{"compound": "orthorhombic Al2Hf2MnMo", "space_group": "No. 38", "system": "(010) biaxial strain, ε = -1%", "method": "PBE", "longest Mo–X distance (X = first-shell neighbor) [Å]": 3.038, "lattice strain perpendicular to the (010) planes [%]": 0.775}
{"compound": "orthorhombic Ba2O6ScTa", "space_group": "No. 38", "method": "PBE", "me* [m_e]": 0.75}
{"compound": "trigonal ReS4Sn", "space_group": "No. 156", "system": "under 1.5 GPa pressure", "method": "rev-vdW-DF2", "average DOS within approximately ±0.2 eV of the Fermi level [states/eV per atom]": 0.439, "electron spin polarization in an energy window around EF [%]": 72.56, "highest spin magnetic moment among all atomic sites [μB]": 0.763}
{"compound": "NiFe", "space_group": "P4/nmm", "system": "-1% biaxial strain in the (110) plane", "method": "PET-OMat-S (machine-learned potential)", "mean atomic volume [Å3/atom]": 11, "experiment": "unstrained NiFe (P4/mmm): volume = 11.49 Å³/atom (diffraction)"}
{"compound": "trigonal AlN6Nb4Zr", "space_group": "No. 156", "method": "PBEsol", "formation energy from the elements [eV atom⁻¹]": -1.3}
{"compound": "monoclinic Ge2MnMo", "space_group": "No. 4", "system": "(001) biaxial strain, ε = +2%", "method": "MACE-MPA-0 (machine-learned potential)", "mean atomic volume [Å3/atom]": 15}
{"compound": "Rb2SnO2", "space_group": "P212121", "system": "-1.5% biaxial strain in the (001) plane", "method": "r2SCAN", "remark": "without LO-TO splitting", "highest optical phonon frequency at Γ [1/cm]": 622}
{"compound": "trigonal Ge2S3Se", "space_group": "No. 156", "method": "vdW-DF-C09", "average DOS within approximately ±0.2 eV of the Fermi level [states/eV per atom]": 0.146}
{"compound": "trigonal CdS3SeZn3", "space_group": "No. 156", "method": "HSEsol", "computed direct band gap [eV]": 2.534}
{"compound": "rhombohedral BaMgS2", "space_group": "No. 166", "method": "PET-OMAD-S+D3(BJ) (machine-learned potential)", "remark": "without LO-TO splitting", "highest optical phonon frequency at Γ [1/cm]": 275}
{"compound": "rhombohedral Co2Cu3", "space_group": "No. 166", "system": "(0001) biaxial strain, ε = -1.5%", "method": "PBEsol", "average DOS within approximately ±0.2 eV of the Fermi level [states/eV per atom]": 0.865, "electron spin polarization in an energy window around EF [%]": -58.87, "highest spin magnetic moment among all atomic sites [μB]": 1.500, "elastic strain energy [meV atom⁻¹]": 6.903, "mean in-plane stress σ∥ (positive = tensile) [GPa]": -6.793}
{"compound": "orthorhombic Au4Sb4SiSn", "space_group": "No. 38", "method": "r2SCAN+rVV10", "remark": "doubtful", "average DOS within approximately ±0.2 eV of the Fermi level [states/eV per atom]": 0.478}